DFT results

When Ba2As (I4/mmm) (+3% biaxial (100) strain at constant perpendicular cell length) is calculated with LDA, the D(E) averaged from about 0.2 eV below to about 0.2 eV above EF is 0.668 states/eV per atom.

When Si2CGe (P-4m2) is calculated with r²SCAN+D3(BJ)-ATM, the D(E) averaged from about 0.2 eV below to about 0.2 eV above EF is 0.126 states/eV per atom.

We ran r²SCAN+SOC on CaCuAl (P4/nmm) and found that its D(E) averaged from about 0.2 eV below to about 0.2 eV above EF is 0.476 states/eV per atom.

When β1-Cu3Al (Fm-3m) (-1% uniaxial strain along [001]) is calculated with LDA, the D(E) averaged from about 0.2 eV below to about 0.2 eV above EF is 0.255 states/eV per atom and the ⟨vF⟩ is 12.19 10⁵ m/s.

We ran WC on TiGe (Pnma) and found that its D(E) averaged from about 0.2 eV below to about 0.2 eV above EF is 0.320 states/eV per atom.

When W3Ru (Fm-3m) (using the Nb3Ru cell parameters) is calculated with LDA, the D(E) averaged from about 0.2 eV below to about 0.2 eV above EF is 1.154 states/eV per atom and the ⟨vF⟩ is 3.762 10⁵ m/s.

When Si2Ge3C (Imm2) is calculated with LDA, the D(E) averaged from about 0.2 eV below to about 0.2 eV above EF is 0.043 states/eV per atom.

When PdPtIn2 (Fm-3m) is calculated with HSE06, the D(E) averaged from about 0.2 eV below to about 0.2 eV above EF is 0.269 states/eV per atom, the ⟨vF⟩ is 13.03 10⁵ m/s, the G_VRH is 35.35 GPa, the Young's modulus (Voigt–Reuss–Hill average) is 98.06 GPa, the C11 is 167.2 GPa and the C12 is 133.5 GPa.

We ran vdW-DF2 on RbKSn2Sb2 (P4mm) and found that its D(E) averaged from about 0.2 eV below to about 0.2 eV above EF is 0.518 states/eV per atom.

We ran HSE12s on SrNiCu2 (R3m) and found that its D(E) averaged from about 0.2 eV below to about 0.2 eV above EF is 0.352 states/eV per atom and its ⟨vF⟩ is 6.925 10⁵ m/s.

We ran OFR2 on Ti3VAl2C2 (P3m1) and found that its D(E) averaged from about 0.2 eV below to about 0.2 eV above EF is 0.424 states/eV per atom.

We ran PBEsol on molybdenum diarsenide (MoAs2) (C2/m) ((001)-plane biaxial strain: +0.8%) and found that its D(E) averaged from about 0.2 eV below to about 0.2 eV above EF is 0.368 states/eV per atom, its E(ε) − E(0) is 1.984 meV per atom and its mean in-plane normal stress in the tension-positive convention is 2.341 GPa.

When MoNi2Ru (P4/mmm) is calculated with LDA, the D(E) averaged from about 0.2 eV below to about 0.2 eV above EF is 1.524 states/eV per atom and the ⟨vF⟩ is 2.651 10⁵ m/s.

We ran PBEsol on MnNiGa (P63/mmc) and found that its D(E) averaged from about 0.2 eV below to about 0.2 eV above EF is 0.587 states/eV per atom, its spin polarization around the Fermi energy is -30.28 % and its maximum local spin moment is 2.934 Bohr magnetons.

We ran r²SCAN+D3(BJ) on Ta2Mo3C2N3 (P-6m2) and found that its D(E) averaged from about 0.2 eV below to about 0.2 eV above EF is 0.269 states/eV per atom.

When A15 Ta3Au ([001] axis strained uniaxially by -0.5%) is calculated with PBEsol, the D(E) averaged from about 0.2 eV below to about 0.2 eV above EF is 1.466 states/eV per atom, the E(ε) − E(0) is 0.459 meV per atom and the stress along the uniaxial loading direction (positive for tension) is -1.815 GPa.

When Au (R-3m) is calculated with GAM, the D(E) averaged from about 0.2 eV below to about 0.2 eV above EF is 0.290 states/eV per atom, the ⟨vF⟩ is 13.28 10⁵ m/s, the free-carrier plasma energy averaged over all directions is 8.658 eV, the unscreened plasma energy in the basal plane is 8.710 eV, the unscreened plasma frequency along c is 8.553 eV and the product of resistivity and electron mean free path, averaged over directions is 8.952 10⁻¹⁶ Ω m². When Au (Fm-3m) is measured, the plasma energy is 9.01 eV (unscreened Drude value), the plasma energy is 9.03 eV (Drude fit by eye to infrared optical constants) and the plasma energy is 8.89 eV (Drude fit to optical data).

When WMoTiC3 (P-6) is calculated with BEEF-vdW, the D(E) averaged from about 0.2 eV below to about 0.2 eV above EF is 0.749 states/eV per atom.

When TlErTe2 (R-3m) is calculated with HSE06 (remark: not the ground state; doubtful: the run may have ended in a false, metastable or unconverged electronic or spin state), the D(E) averaged from about 0.2 eV below to about 0.2 eV above EF is 1.024 states/eV per atom, the spin polarization around the Fermi energy is -80.68 % and the maximum local spin moment is 2.584 Bohr magnetons.

When HfZr2 (I4/mmm) is calculated with PBEsol, the D(E) averaged from about 0.2 eV below to about 0.2 eV above EF is 1.437 states/eV per atom, the ⟨vF⟩ is 3.980 10⁵ m/s, the free-carrier plasma energy averaged over all directions is 6.216 eV, the unscreened plasma energy in the basal plane is 6.448 eV, the unscreened plasma frequency along c is 5.725 eV and the product of resistivity and electron mean free path, averaged over directions is 6.387 10⁻¹⁶ Ω m².

We ran PBEsol on L12 ZrIr3 and found that its D(E) averaged from about 0.2 eV below to about 0.2 eV above EF is 0.687 states/eV per atom and its ⟨vF⟩ is 5.195 10⁵ m/s.

We ran r2SCAN on HfZrCuZn (P4mm) and found that its D(E) averaged from about 0.2 eV below to about 0.2 eV above EF is 0.958 states/eV per atom, its ⟨vF⟩ is 2.376 10⁵ m/s, its free-carrier plasma energy averaged over all directions is 3.709 eV, its unscreened plasma energy in the basal plane is 3.664 eV, its unscreened plasma frequency along c is 3.799 eV and its product of resistivity and electron mean free path, averaged over directions is 12.35 10⁻¹⁶ Ω m².

When WSiC2 (R3m) is calculated with r²SCAN+SOC, the D(E) averaged from about 0.2 eV below to about 0.2 eV above EF is 0.375 states/eV per atom and the ⟨vF⟩ is 3.415 10⁵ m/s.

When Zr2AlN (R-3m) is calculated with r2SCAN, the D(E) averaged from about 0.2 eV below to about 0.2 eV above EF is 0.354 states/eV per atom, the ⟨vF⟩ is 4.944 10⁵ m/s, the free-carrier plasma energy averaged over all directions is 4.147 eV, the unscreened plasma energy in the basal plane is 4.144 eV, the unscreened plasma frequency along c is 4.152 eV and the product of resistivity and electron mean free path, averaged over directions is 16.85 10⁻¹⁶ Ω m².

When Ni2SnSb (P-6m2) is calculated with r2SCAN, the D(E) averaged from about 0.2 eV below to about 0.2 eV above EF is 0.474 states/eV per atom, the ⟨vF⟩ is 6.796 10⁵ m/s, the free-carrier plasma energy averaged over all directions is 6.340 eV, the unscreened plasma energy in the basal plane is 6.965 eV, the unscreened plasma frequency along c is 4.851 eV and the product of resistivity and electron mean free path, averaged over directions is 9.707 10⁻¹⁶ Ω m².

We ran PBEsol on RhPd3Zn4 (P4/mmm) and found that its D(E) averaged from about 0.2 eV below to about 0.2 eV above EF is 0.233 states/eV per atom.

We ran LDA on Ru6Ge2Si (P-6) (using the Pd6Ge2Si cell parameters) and found that its D(E) averaged from about 0.2 eV below to about 0.2 eV above EF is 1.502 states/eV per atom.

We ran rMS-RPBEl on Sc3Ni2Hg (P4/mmm) (using the Sc3Ni2Zn cell parameters) and found that its D(E) averaged from about 0.2 eV below to about 0.2 eV above EF is 0.698 states/eV per atom.

When Sc4PAsBi2 (P2/m) (+1.8% [010]/[001] shear strain) is calculated with HSE06, the D(E) averaged from about 0.2 eV below to about 0.2 eV above EF is 0.151 states/eV per atom, the E(ε) − E(0) is 1.129 meV per atom and the stress in shear is 0.877 GPa.

When Zr2V2CN (P2/m) is calculated with HSE06, the D(E) averaged from about 0.2 eV below to about 0.2 eV above EF is 0.434 states/eV per atom.

When Ta2Ir (I4/mmm) is calculated with AM05, the D(E) averaged from about 0.2 eV below to about 0.2 eV above EF is 0.812 states/eV per atom and the ⟨vF⟩ is 5.328 10⁵ m/s.

When WMoN (P4/nmm) is calculated with vdW-DF2, the D(E) averaged from about 0.2 eV below to about 0.2 eV above EF is 0.483 states/eV per atom.